First-principles data

ordered NiGe₀.₂₅Si₀.₇₅ [R3]; SevenNet-0 (machine-learned potential); volume 11.8 Å³ per atom
CaZrIr₆Si₄ [P6/mmm]; LDA; density of states within about 0.4 eV of the Fermi level 0.360 states/eV per atom
TiMoAl₄ [F222]; PBE; magnetic moment 0.16 μB per atom
cubic perovskite CsPbBr₃, at p = 3 GPa; PBEsol; volume 36.2 Å³ per atom; vs measured: CsPbBr3 (Pm-3m) at ambient pressure: volume 40.45 Å³/atom (diffraction)